{"formula": "La3AgO6", "sg": "P2/m", "case": "point defect Lu_La (6-fold site), substituted fraction x = 1/12", "xc": "hybrid DFT (HSE06)", "calculated energy of the lowest unoccupied state relative to the highest occupied state [eV]": 2.405}
{"formula": "ordered MgS0.5Te0.5", "sg": "R3m", "case": "point defect V_Mg (q = 0) (next to 1 S and 3 Te), vs. pure elements, 64 atoms/cell", "xc": "DFT (r2SCAN)", "defect formation enthalpy ΔH_f [eV]": 3.84}
{"formula": "CoAgCu", "sg": "C2/m", "case": "neutral Cu-on-Co antisite, 36-atom cell", "xc": "BEEF-vdW", "mean density of states in a window of roughly ±0.4 eV centred on E_F [states/eV per atom]": 0.744, "electron spin polarization in an energy window around E_F [%]": -54.38, "total magnetic moment per cell [μ_B]": 17.24, "maximum spin magnetic moment on a single atom [μ_B]": 1.622}
{"formula": "Ti4NiAl7", "sg": "Immm", "case": "(001) slab, slab thickness = 6.0 Å", "xc": "DFT-PBEsol", "surface energy [J/m^2]": 1.89}
{"formula": "Fe3Co2Ni7", "sg": "Amm2", "case": "neutral C interstitial, 24-atom cell, from the pure elements", "xc": "PET-OMat-S (machine-learned potential)", "defect formation enthalpy ΔH_f [eV]": 0.65}
{"formula": "niobium nitride", "sg": "I41md", "case": "(110) slab, slab thickness = 4.1 Å", "xc": "DFT (LDA)", "calculated band gap [eV]": 0.00, "measured": "bulk NbN (δ, cubic, Fm-3m): band gap 0 eV (a metal, no gap)"}
{"formula": "MnTa2F12", "case": "point defect V_F (q = 0) (site 6 of 6) in a sheet, vs. pure elements, 30 atoms/cell", "xc": "optB88-vdW", "remark": "doubtful: it includes the strain energy of another functional's geometry", "defect formation enthalpy ΔH_f [eV]": 5.82}
{"formula": "MnFe7", "sg": "Cmmm", "case": "(100) slab, slab thickness = 4.2 Å", "xc": "HSE12s", "remark": "doubtful", "work function φ [eV]": 3.54}
{"formula": "Sn2GeSi3N8", "sg": "Cc", "xc": "hybrid DFT (HSE06)", "E_form [eV per atom]": -0.46}
{"formula": "Ru3CuAl8", "sg": "Immm", "case": "(010) slab, slab thickness = 4.2 Å", "xc": "DFT (r2SCAN)", "calculated band gap [eV]": 0.00}
{"formula": "V5Pt4Pd", "sg": "P4/mmm", "xc": "MACE-MPA-0 (machine-learned potential)", "elastic tensor component C44 [GPa]": 131.4, "Poisson's ratio from the Hill-averaged bulk and shear moduli": 0.286}
{"formula": "AgInSn3", "sg": "C2/m", "case": "(001) slab, slab thickness = 17.4 Å", "xc": "DFT (r2SCAN)", "surface energy [J/m^2]": 0.49}
{"formula": "silicon phosphide", "case": "point defect Al_Si in a sheet, substituted fraction x = 1/32", "xc": "DFT (r2SCAN)", "remark": "doubtful", "ionization energy [eV]": 6.04}
{"formula": "CoNi2InSb", "sg": "P-6m2", "case": "(11-20) slab, slab thickness = 8.2 Å", "xc": "optB88-vdW", "mean density of states in a window of roughly ±0.2 eV centred on E_F [states/eV per atom]": 0.959, "electron spin polarization in an energy window around E_F [%]": -28.11, "maximum spin magnetic moment on a single atom [μ_B]": 0.962}
{"formula": "MgLaCu2", "case": "slab model of the (10-10) surface, ~8 Å thick, outermost Cu replaced by Au", "xc": "hybrid DFT (HSE06)", "mean density of states in a window of roughly ±0.2 eV centred on E_F [states/eV per atom]": 0.523}
{"formula": "Heusler ScPd2Sn", "case": "point defect W_Sc, substituted fraction x = 1/8", "xc": "DFT (LDA)", "remark": "doubtful: it includes the strain energy of another functional's geometry", "energy of substitution [eV]": 4.03}
{"formula": "Cu4Ni2InSn", "sg": "Imma", "xc": "DFT-PBEsol", "remark": "doubtful: the cell and its end members may not have kept one structure", "ΔE_mix vs. P4/nmm Cu2NiSn and P4/nmm Cu2NiIn [meV atom⁻¹]": -0.742}
{"formula": "InSnI3", "sg": "C2/m", "case": "(110) slab, slab thickness = 8.6 Å", "xc": "r2SCAN-L", "ionization energy [eV]": 5.68}
{"formula": "ordered Sn0.25Ge0.3125Si0.4375", "sg": "Cm", "xc": "vdW-DF3-opt1", "mean density of states in a window of roughly ±0.4 eV centred on E_F [states/eV per atom]": 0.074}
{"formula": "ordered In0.75Ga0.25P", "sg": "P-4m2", "case": "point defect Pb_Ga, substituted fraction x = 1/4", "xc": "DFT-PBEsol", "energy of substitution [eV]": 1.60}
{"formula": "strontium triarsenide", "sg": "C2/m", "xc": "DFT (r2SCAN)", "length of lattice vector a [angstrom]": 9.653, "b lattice parameter [angstrom]": 7.723, "unit cell dimension c [angstrom]": 5.936, "measured": "a = 9.61 Å (quoted crystal data, on the paper's own axes)"}
{"formula": "barium chromate", "sg": "Cmcm", "case": "(100) slab, slab thickness = 7.7 Å", "xc": "hybrid DFT (HSE06)", "E_vac − E_CBM [eV]": 3.79}
{"formula": "CoGa4Al", "sg": "I4/mcm", "case": "point defect V_Co (q = 0), vs. pure elements, 24 atoms/cell", "xc": "MACE-MPA-0 (machine-learned potential)", "defect formation enthalpy ΔH_f [eV]": 1.70}
{"formula": "MnNi3Ga", "case": "slab model of the (110) surface, roughly 8 angstroms thick, using the ordered phase's crystallographic axes, outermost nickel atoms replaced by palladium", "xc": "HISS", "magnetic moment [μB per atom]": 1.13}
{"formula": "NaAg2AsO4", "sg": "I-42m", "xc": "r2SCAN+D3(BJ)-ATM", "effective mass of electrons [m₀]": 0.33}
{"formula": "Sr4O3F2", "sg": "C2/m", "case": "(010) surface, 3.6 Å film", "xc": "DFT (r2SCAN)", "ionization energy [eV]": 3.44}
{"formula": "RbC", "sg": "Pnma", "case": "point defect V_C (q = 0) (5-fold site), 32-site supercell", "xc": "DFT (r2SCAN)", "total magnetic moment per cell [μ_B]": 2}
{"formula": "RbLiTeCl6", "sg": "P312", "case": "point defect Cu_i (q = 0), 27-site supercell", "xc": "DFT (r2SCAN)", "remark": "doubtful: the cell, or its vacuum, may be too small for this result", "largest atomic shift in the host crystal [angstrom]": 0.871}
{"formula": "Ra2YMoO6", "sg": "Fm-3m", "case": "(110) slab, slab thickness = 6.0 Å", "xc": "r2SCAN+rVV10", "work function φ [eV]": 3.21}
{"formula": "LaSi2TaO8", "sg": "I-4", "case": "Cl substituting for O (site 2 of 2), 1 in 32", "xc": "hybrid DFT (HSE06)", "average distance from the dopant atom to the nearest neighboring atom [angstrom]": 2.596, "volumetric strain based on volume per atom [%]": 10.36}
{"formula": "Y2C3N6", "sg": "R-3c", "xc": "hybrid DFT (HSE06)", "calculated maximum gap around the Fermi energy [eV]": 5.249, "calculated energy of the lowest unoccupied state relative to the highest occupied state [eV]": 5.249}
{"formula": "ω-titanium", "case": "point defect Ge_Ti (14-fold site), substituted fraction x = 1/36", "xc": "r2SCAN+D3(BJ)-ATM", "energy of substitution [eV]": -1.10}